Simulation summary

Formula, Symmetry, Case, Theory, Remark, Result, measured
Na2AgCl3, "Immm, orthorhombic", -2% biaxial strain in the (001) plane, hybrid DFT (HSE06), -, min. optical phonon freq. at Γ (imag. as negative) 53.62 cm-1, -
Li3ScBi2, P-3m1, -, DFT (r2SCAN), -, min. optical phonon freq. at Γ (imag. as negative) 71.16 cm-1, -
TaTi3Mo4, "Pmm2, orthorhombic", -, PET-OMAD-S (machine-learned potential), -, min. optical phonon freq. at Γ (imag. as negative) 113.6 cm-1, -
Ga4Al3PAs6, "R3m, rhombohedral", +1.5% uniaxial strain along [0001], DFT (r2SCAN), -, min. optical phonon freq. at Γ (imag. as negative) 38.78 cm-1, -
BaAu2Ga2, "I4/mmm, tetragonal", "+2.25% uniaxial strain along [001], other dimensions held", HSE12, -, min. optical phonon freq. at Γ (imag. as negative) 53.50 cm-1, -
Be2Mg3Se5, "R3m, rhombohedral", -, MACE-MPA-0 (machine-learned potential), -, min. optical phonon freq. at Γ (imag. as negative) 32.86 cm-1, -
In4AuSb5, "I-4, tetragonal", -, PET-MAD-S 1.6 (machine-learned potential), -, min. optical phonon freq. at Γ (imag. as negative) 43.49 cm-1, -
SrMgAg2In2, "P-3m1, trigonal", +1.5% shear strain between [1-100] and [0001], hybrid DFT (HSE06), -, min. optical phonon freq. at Γ (imag. as negative) 46.71 cm-1, -
2H-copper aluminum oxide, -, -1.2% biaxial strain in the (11-20) plane, r2SCAN+D3(BJ)-ATM, -, min. optical phonon freq. at Γ (imag. as negative) 68.57 cm-1; mean clamped-ion dielectric constant 5.284; static refractive index n(0) averaged over directions 2.299, "unstrained CuAlO2 (R-3m): electronic permittivity 3.6 (single crystal, along c, refractive index from interference fringes)"
Ga4Sb3As, "P3m1, trigonal", -, DFT (r2SCAN), "metallic, and in good metals electrons carry most of the heat; the lattice part leaves out scattering by electrons, so may be too high", "min. optical phonon freq. at Γ (imag. as negative) 39.56 cm-1; κ_l,avg (300 K) 20.03 W/(m·K); in-plane (⊥ c) lattice thermal conductivity at 300 K 21.65 W/(m·K); lattice thermal conductivity parallel to c (300 K) 16.78 W/(m·K); average κ_L at 300 K (isotopically pure) 20.43 W/(m·K)", "GaAs0.25Sb0.75 (alloy, F-43m): thermal conductivity 0.058 W/(cm K) (ceramic, 300 K, total, hot pressed)"
Sc2InAlN4, "Pm, monoclinic", -, PBE0, -, min. optical phonon freq. at Γ (imag. as negative) 121.7 cm-1, -
MgCa2F6, "P-31m, trigonal", -3% uniaxial strain along [0001], DFT (r2SCAN), -, min. optical phonon freq. at Γ (imag. as negative) -86.43 cm-1; mean clamped-ion dielectric constant 2.087; static refractive index n(0) averaged over directions 1.445; Δn (n_e − n_o) -0.044, -